{"formula": "SnSeS", "sg": "P1", "case": "-0.5% biaxial strain in the (001) plane", "xc": "r²SCAN+D3(BJ)", "direction-averaged hole mass mh (harmonic mean) [m0]": 0.656}
{"formula": "ordered Mg0.75Zn0.25O", "sg": "Pm-3m", "xc": "r2SCAN meta-GGA", "remark": "doubtful", "direction-averaged hole mass mh (harmonic mean) [m0]": 0.747}
{"formula": "MgPbC2N4", "sg": "C2/m", "xc": "DFT (PBE)", "direction-averaged hole mass mh (harmonic mean) [m0]": 0.441}
{"formula": "Li2CdSiSe4", "sg": "I-4", "case": "+2.4% biaxial strain in the (001) plane", "xc": "GLLB-SC", "direction-averaged hole mass mh (harmonic mean) [m0]": 0.882}
{"formula": "magnesium oxide", "sg": "P42/mnm", "case": "uniaxially strained by +1% along [001]", "xc": "LAK", "direction-averaged hole mass mh (harmonic mean) [m0]": 2.012, "strain energy Es [meV per atom]": 0.471, "axial stress under uniaxial loading (tensile positive) [GPa]": 1.417}
{"formula": "SrIn2P2", "sg": "P63/mmc", "xc": "SCAN", "direction-averaged hole mass mh (harmonic mean) [m0]": 0.148}
{"formula": "Zr2GeSiO8", "sg": "I-4", "case": "-1.2% uniaxial strain along [001]", "xc": "DFT (PBEsol)", "remark": "doubtful", "direction-averaged hole mass mh (harmonic mean) [m0]": 1.465}
{"formula": "nickel orthotellurate", "sg": "R3", "case": "ε_biax = -1% in the (0001) plane", "xc": "r2SCAN meta-GGA", "direction-averaged hole mass mh (harmonic mean) [m0]": 3.800, "max. atomic spin moment ms [Bohr magnetons]": 1.662, "strain energy Es [meV per atom]": 2.310, "average of the two in-plane principal stresses (tension taken as positive) [GPa]": -3.461, "experimental value": "unstrained Ni3TeO6 (R3): ordered moment = 1.93 μB (for Ni, 1.5 K, neutron powder diffraction)"}
{"formula": "zinc metasilicate", "sg": "C2/m", "case": "uniaxially strained by -1.5% along [010]", "xc": "AM05", "remark": "doubtful", "direction-averaged hole mass mh (harmonic mean) [m0]": 1.209}
{"formula": "BiSbSTe2", "sg": "R3m", "xc": "r²SCAN+D3(BJ)", "direction-averaged hole mass mh (harmonic mean) [m0]": 0.326}
{"formula": "HfGeSi2O8", "sg": "I-4m2", "xc": "DFT (PBEsol)", "direction-averaged hole mass mh (harmonic mean) [m0]": 1.984}
{"formula": "SrSnHf2O6", "sg": "P4/mmm", "xc": "DFT (PBE)", "remark": "doubtful", "direction-averaged hole mass mh (harmonic mean) [m0]": 1.540}